Calculated properties

Ba2ScTaO6 (space group Pmm2)
functional: LDA
remark: doubtful
theoretical direct band gap: 1.019 eV
measured: Ba2ScTaO6 (Fm-3m): band gap = 4.66 eV (powder, diffuse reflectance)

3C-SiC (space group F-43m), +1% biaxial strain in the (111) plane, other dimensions held
functional: GW (G₀W₀@PBE)
theoretical direct band gap: 5.497 eV
measured: unstrained SiC (3C, F-43m): smallest direct gap = 6.0 eV (298 K)

Hg3O6S (space group P3_121), +2.4% equibiaxial strain in (0001)
functional: HSE06@PBE
theoretical direct band gap: 1.880 eV

anatase-type SnO2 (space group I41/amd)
functional: AM05
theoretical direct band gap: 1.834 eV
measured: SnO2 (rutile, P42/mnm): band gap = 3.7 eV (0 K)

Pb2SSe (space group Amm2)
functional: HSE06@PBE
theoretical direct band gap: 1.329 eV
measured: PbS0.5Se0.5 (alloy, Fm-3m): band gap = 0.33 eV (300 K)

BCT-zinc oxide, under uniaxial strain of +1% in the [001] direction
functional: PBEsol
theoretical direct band gap: 0.665 eV
measured: unstrained ZnO (P63mc): band gap = 3.2 eV (300 K)

Cd2MgO4Zn (space group P3m1)
functional: HSEsol
theoretical direct band gap: 1.403 eV

Al2As3GaInP (space group Pm), +1.5% equibiaxial strain in (001)
functional: GW (G₀W₀@PBE)
theoretical direct band gap: 1.711 eV

HfPtS2Te2 (space group Pm), +2% equibiaxial strain in (001), other strain components zero
functional: rev-vdW-DF2
remark: doubtful: the gap is so narrow that the bands may be crossed or inverted
theoretical direct band gap: 0.174 eV

Ge15Si (space group P3m1)
functional: SCAN
theoretical direct band gap: 0.202 eV

Mg3SSeTe (space group P3m1)
functional: GW (G₀W₀@PBE)
theoretical direct band gap: 2.659 eV

As2Be2Ca (space group P-3m1), under uniaxial strain of +2% in the [0001] direction
functional: GW (G₀W₀@PBEsol)
theoretical direct band gap: 2.068 eV

CdCl2 (cadmium chloride) (space group R-3m), under uniaxial strain of -1% in the [11-20] direction
functional: HSE06@PBE
theoretical direct band gap: 4.923 eV
measured: unstrained CdCl2 (R-3m): band gap = 6.4 eV (single crystal, near-normal-incidence reflectance)

PtSSe5Sn2, 2D slab, both in-plane lattice constants changed by +3%
functional: r2SCAN
theoretical direct band gap: 1.608 eV

CdF8Sr3 (space group C2/m)
functional: HSE06@PBE
theoretical direct band gap: 7.160 eV

BaBiNaO6Zr (space group F-43m), +2.4% equibiaxial strain in (001)
functional: HSE06@PBE
theoretical direct band gap: 2.453 eV

MgCd3Zn2S6 (space group P3m1), +0.75% uniaxial strain along [1-100]
functional: HSE06@PBE
theoretical direct band gap: 2.254 eV

Cd4HgTe5 (space group Imm2), +1.5% uniaxial strain along [100], other dimensions held
functional: SCAN
theoretical direct band gap: 0.441 eV
measured: unstrained Cd4HgTe5 (alloy, F-43m): band gap = 1.05 eV (300 K, optical transmission)

Ga4Se3Te (space group P-3m1), 17% unlike-species pairs, P-3m1 ordering
functional: r²SCAN+D4
theoretical direct band gap: 0.947 eV

AlInPSb (space group Pm)
functional: MS2
theoretical direct band gap: 0.466 eV

Ge2SbScTe5 (space group P3m1), under uniaxial strain of +2% in the [1-100] direction
functional: PBEsol
theoretical direct band gap: 0.397 eV

Mo2S3Se, sheet, +1% biaxial strain in its plane
functional: HSE06
theoretical direct band gap: 2.026 eV

B2N3Sc (space group C2/m), at the lattice parameters of AlB2N3
functional: HSEsol
theoretical direct band gap: 2.830 eV

Al3In2NP4 (space group Cm), +2% equibiaxial strain in (010)
functional: PBEsol
theoretical direct band gap: 0.378 eV